Calculated properties

formula; space group; method; volume [Å³ per atom]; observed
AlB₃P₄; P6̄m2; LDA; 18; -
Al₂MgO₄; R3m; LDA; 9; Al2MgO4 (Fd-3m): volume = 9.45 Å³/atom (diffraction)